Computed values

* TiSi2O6 (C222), at 3 GPa: PBEsol a 5.110 Å, unit-cell parameter b 9.318 Å, length of lattice vector c 5.793 Å, calculated density 2.408 g/cm3, mean distance to the closest neighbouring atom 1.634 Å, mean distance d_avg of the 4 nearest atoms from the Ti site 1.790 Å
* TaAl2 (Fm-3m): PBE volume per atom 20 Å^3/atom
* Bi2SnTe4 (Cmme): GFN1-xTB (tight binding) ΔE vs. I-4m2 order 17.86 meV atom⁻¹
* NbS2 (Pa-3), at 8 GPa: SCAN density of states within about 0.4 eV of the Fermi energy 0.782 states/eV per atom
* AlGa2N2As (P3m1), +3.6% uniaxial strain along [11-20]: LDA density of states within about 0.2 eV of the Fermi energy 0.146 states/eV per atom
* InAg (P-6m2), -1% biaxial strain in the (11-20) plane: r²SCAN+rVV10 density of states within about 0.2 eV of the Fermi energy 0.267 states/eV per atom, Fermi-surface average of vF 11.68 10⁵ m/s
* Sn2Ge2S4TeSe3, 2D sheet, +0.8% biaxial strain in its plane: PBEsol energy difference ΔE with respect to the unstrained lattice 1.217 meV atom⁻¹, average in-plane stress σ2D (+ tensile, − compressive) 0.725 N/m
* BAlSb2 (R3m), +0.5% biaxial strain in the (0001) plane: PBE strain perpendicular to the (0001) plane -0.200 %
* CdK4P2 (R-3m), +1.6% uniaxial strain along [11-20], other dimensions held: r2SCAN frequency of the lowest Γ-point optical mode (negative values denote imaginary frequencies) 51.60 cm⁻¹
* Sc2Ge2Te5 (P-3m1): rev-vdW-DF2 a 4.169 Å, length of lattice vector c 17.06 Å, calculated density 5.646 g/cm3, mean distance to the closest neighbouring atom 2.917 Å, min. Te–1NN distance 2.843 Å, maximum first-shell Te–neighbour separation r_max 3.064 Å
* Ni3PdCo2Fe2 (Pmm2), +3% biaxial strain in the (001) plane: r²SCAN+rVV10 net magnetization 1.5 μ_B/atom
* CuAg3I4 (P-43m): PBE a 6.485 Å, calculated density 5.447 g/cm3, mean distance to the closest neighbouring atom 2.730 Å, min. Ag–1NN distance 2.865 Å, maximum first-shell Ag–neighbour separation r_max 2.865 Å
* NbW2MoSe8 (Pmm2), +3% uniaxial strain along [001]: GFN1-xTB (tight binding) volume per atom 19 Å^3/atom
* Ga2La (P6/mmm): PBEsol a 4.296 Å, length of lattice vector c 4.366 Å, calculated density 6.622 g/cm3, mean distance to the closest neighbouring atom 2.755 Å, min. La–1NN distance 3.304 Å, maximum first-shell La–neighbour separation r_max 3.304 Å [measured: a = 4.32, c = 4.416 Å (AlB2 type)]
* TaW2ReSe8 (Pmm2), +0.8% uniaxial strain along [001]: PBE net magnetization 0.0 μ_B/atom
* Mn2SSe (P4mm), +1% biaxial strain in the (001) plane: LDA net magnetization 0.0 μ_B/atom
* Cu3Al (P63/mmc): WC computed Eg 0.0 eV
* Si4C3Ge (P3m1), at 4.5 GPa: rev-vdW-DF2 volume per atom 13 Å^3/atom
* Cd3S2Se (P2/m), -1.6% biaxial strain in the (001) plane: PBEsol density of states within about 0.4 eV of the Fermi energy 0.111 states/eV per atom, energy difference ΔE with respect to the unstrained lattice 4.190 meV atom⁻¹, direction-averaged in-plane stress σip (positive for tension) -2.081 GPa
* TiTa2ZrSi4 (Pmmm), at 6 GPa: PBEsol maximum first-shell Ta–neighbour separation r_max 2.983 Å, (V − V0)/V0 -3.546 %
* zircon ThGeO4, -1% uniaxial strain along [100]: r2SCAN length of lattice vector c 6.577 Å, calculated density 7.132 g/cm3, mean distance to the closest neighbouring atom 1.852 Å, min. O–1NN distance 1.755 Å, maximum first-shell O–neighbour separation r_max 1.755 Å, average lateral strain 0.206 % [measured: unstrained ThGeO4 (zircon (β), I41/amd): density 7.08 g/cm³ (directly measured density); unstrained ThGeO4 (zircon, I41/amd): a = 7.238, c = 6.52 Å]
* TaSrSbO6 (F-43m): PBEsol computed minimum direct energy gap 2.959 eV
* HfCd2GeO6 (R3), at 4 GPa: PBEsol (remark: doubtful) length of lattice vector c 13.46 Å
* Ti2ZrN3 (I4/mmm): optB86b-vdW enthalpy of formation -1.9 eV/atom
* SnSi2O6 (C222), at 4 GPa: rev-vdW-DF2 computed minimum direct energy gap 3.317 eV
* spinel Sn3N4 (Fd-3m): HSE06@PBE computed Eg 1.6 eV [measured: band gap 1.6 eV (powder, soft X-ray absorption and emission spectroscopy)]
* InS (R3m), on the lattice of InSe: LDA frequency of the lowest Γ-point optical mode (negative values denote imaginary frequencies) 44.61 cm⁻¹
* ZnCuO2 (P3m1): PBE+D3(BJ) density of states within about 0.2 eV of the Fermi energy 0.689 states/eV per atom, Fermi-surface average of vF 2.081 10⁵ m/s
* ZnMg2O3 (I4/mmm), +0.8% biaxial strain in the (001) plane: rigid-ion Morse (force field) energy difference ΔE with respect to the unstrained lattice 1.187 meV atom⁻¹, direction-averaged in-plane stress σip (positive for tension) 2.486 GPa
* GeSi5C6 (P3m1): PBE volume per atom 11 Å^3/atom
* NiCoRuSi6 (Imm2): PBE density of states within about 0.2 eV of the Fermi energy 0.349 states/eV per atom
* NbBiO4 (Cmmm): PET-OMAD-S (machine-learned potential) frequency of the lowest Γ-point optical mode (negative values denote imaginary frequencies) -148.0 cm⁻¹